DFT results

orthorhombic Al3B3N5As in Amm2, No. 38; PET-OMAD-S (machine-learned potential); ΔH_f: -0.4 eV atom⁻¹
K2Na2PBr in P4mm; LDA; ΔH_f: -0.9 eV atom⁻¹
rhombohedral Sn2PbMgO6 in R3, No. 146; LDA; ΔH_f: -1.9 eV atom⁻¹
rhombohedral Ga2Cd3O6 in R3m, No. 160; PBEsol; ΔH_f: -1.3 eV atom⁻¹
rhombohedral TiNb4CN4 in R3m, No. 160; PET-OMat-S (machine-learned potential); ΔH_f: -1.0 eV atom⁻¹
TiO2(B); PBEsol (remark: doubtful: it includes the strain energy of another functional's geometry); ΔH_f: -3.1 eV atom⁻¹; vs lab value: TiO2 (P42/mnm): formation enthalpy -943.9 kJ/mol (298 K, CODATA review of thermochemical data)
tetragonal Bi2MnNbBa in I-4m2, No. 119; MS2 (remark: doubtful: it includes the strain energy of another functional's geometry); ΔH_f: -0.2 eV atom⁻¹
BiSbSeTe2 in Cm; PET-OMat-S (machine-learned potential); ΔH_f: -0.2 eV atom⁻¹
hexagonal SnZnAl2O6 in P-6m2, No. 187; MACE-MPA-0 (machine-learned potential); ΔH_f: -1.9 eV atom⁻¹
RuCoAl2 in P4/mmm; PBE (remark: doubtful: it includes the strain energy of another functional's geometry); ΔH_f: -0.6 eV atom⁻¹
trirutile Ta2ZnO6; PBEsol; ΔH_f: -2.6 eV atom⁻¹
CaB2SnO6 in R-3; r2SCAN (remark: doubtful: it includes the strain energy of another functional's geometry); ΔH_f: -2.6 eV atom⁻¹
trigonal AlGaInSb3 in P3m1, No. 156; PET-OMat-S (machine-learned potential); ΔH_f: -0.1 eV atom⁻¹
tetragonal ordered InP0.5Sb0.5 in P-4m2, No. 115; PET-OMat-S (machine-learned potential); ΔH_f: -0.1 eV atom⁻¹
tetragonal NiCs2F4 in I4/mmm, No. 139; PBE+U; ΔH_f: -2.7 eV atom⁻¹
trigonal Al2GaP3 in P3m1, No. 156; PBE+D3(BJ) (remark: doubtful: it includes the strain energy of another functional's geometry); ΔH_f: -0.5 eV atom⁻¹
Heusler LiAg2Sn in Fm-3m; r2SCAN; ΔH_f: -0.2 eV atom⁻¹
Na4ReN2S in P4/mmm; r2SCAN; ΔH_f: -0.5 eV atom⁻¹
rhombohedral ordered In0.5Ga0.5 in R-3m, No. 166; PET-OMat-S (machine-learned potential); ΔH_f: 0.0 eV atom⁻¹
NiPO3 in R3m; PBEsol; ΔH_f: -1.1 eV atom⁻¹
Li2TaNbO6 in C2; PBE; ΔH_f: -2.6 eV atom⁻¹
orthorhombic ZnBe2F6 in C222, No. 21; SevenNet-l3i5 (machine-learned potential); ΔH_f: -3.0 eV atom⁻¹
InZrCN in P4/mmm; SevenNet-0 (machine-learned potential); ΔH_f: -0.2 eV atom⁻¹
tetragonal PtO in P42/mmc, No. 131; PBEsol; ΔH_f: -0.3 eV atom⁻¹; vs lab value: formation enthalpy -71.6 kJ/mol (298 K)